According to r²SCAN+U, NiO$_{2}$H (C2/c, no. 15) has a crystallographic density D$_{x}$ of 4.50 g cm⁻³ and a decomposition energy (negative if stable) of 18 meV/atom. As measured, NiO2H (β) has a density of 4.62 g/cm³ (powder, X-ray diffraction). At the GGA-PBEsol level, fergusonite LuNbO4 (C2/c) shows a net magnetic moment μ of 0.00 μB per atom. At the GGA-PBE level, WLiCsO$_{4}$ (I$\bar{4}$, no. 82) shows an enthalpy of formation of -2.23 eV atom⁻¹. According to HSE06, YLuTl$_{2}$O$_{4}$ (P3m1, no. 156) has a theoretical minimum direct energy gap of 2.68 eV. According to GGA-PBE, Pt$_{2}$MgGd (P6$_{3}$/mmc, no. 194) has a net magnetic moment μ of 0.00 μB per atom. According to r²SCAN+rVV10, LiPbO$_{2}$H (Pc, no. 7) has an enthalpy of formation of -1.38 eV atom⁻¹. At the r²SCAN level, BaLiPO$_{4}$ (I$\bar{4}$, no. 82) shows a net magnetic moment μ of 0.00 μB per atom. At the r²SCAN level, Be2BPO6 (P21) shows a volume of 8.4 A^3/atom. At the r²SCAN level, Al$_{3}$PtNi (P$\bar{3}$m1, no. 164) shows a crystallographic density D$_{x}$ of 7.52 g cm⁻³, a decomposition energy (negative if stable) of 5 meV/atom and an atomisation energy per atom of 5.08 eV atom⁻¹. According to r²SCAN+rVV10, TiKS$_{2}$ (R$\bar{3}$m, no. 166) (remark: the magnetic order is undecided) has a net magnetic moment μ of 0.00 μB per atom. According to r²SCAN+U, CrCuKF$_{6}$ (P4mm, no. 99) has a max. atomic moment of 2.33 μ_B, a magnetization of 0.00 T and an energy change from FM to the most stable non-FM ordering of -45 meV per magnetic atom. According to r²SCAN, SnMg$_{2}$S$_{4}$ (I$\bar{4}$2m, no. 121) has a net magnetic moment μ of 0.00 μB per atom. At the r²SCAN+rVV10 level, Na2TlAg3S3 (P21/m) shows a volume of 21.7 A^3/atom. According to r²SCAN, Au$_{4}$K$_{2}$S$_{3}$ (P$\bar{4}$2$_{1}$m, no. 113) has an enthalpy of formation of -0.61 eV atom⁻¹. According to an optimally tuned hybrid (PBE-based), AlCaLiF$_{6}$ (P312, no. 149) has an offset of the lowest direct gap above the band gap, calculated with the optimally tuned hybrid of 0.12 eV, a tuned fraction of short-range exact exchange of 47.8 % and a ⟨r²⟩ − ⟨r⟩² of the Wannier function used for tuning of 0.56 Å². According to r²SCANh, Ti$_{3}$MgLa$_{2}$Ba$_{2}$O$_{12}$ (R$\bar{3}$m, no. 166) has a net magnetic moment μ of 0.00 μB per atom. At the r²SCAN level, ThCaF$_{6}$ (Pmma, no. 51) shows a volume of 12.6 A^3/atom. According to r²SCAN, BiSI (I4/m, no. 87) has a volume of 46.2 A^3/atom. As measured, BiSI (Pnma) has a volume of 29.62 Å³/atom (diffraction). At the r²SCAN+rVV10 level, La2AgInSe3S2 (Cmc21) shows a volume of 23.9 A^3/atom. According to r²SCAN, RhMnAs (P4/nmm, no. 129) has a volume of 15.4 A^3/atom. Measurements on RhMnAs (P-62m) find a volume of 15.02 Å³/atom (diffraction). According to r²SCAN, RhGe$_{3}$BP$_{4}$ (P1, no. 1) has a net magnetic moment μ of 0.00 μB per atom. According to DD-RSH-CAM with spin-orbit coupling, InAlP2 (P1) has a theoretical smallest vertical gap relative to the band gap E$_{g}$, both from DD-RSH-CAM of 0.01 eV. According to r²SCAN+U, ReFeO$_{5}$ (C2/c, no. 15) has a net magnetic moment μ of 0.00 μB per atom. According to r²SCAN+U, Li2Ni3RhO6 (C2/m) has a max. atomic moment of 1.67 μ_B, a magnetization of 0.00 T and an energy change from FM to the most stable non-FM ordering of -45 meV per magnetic atom.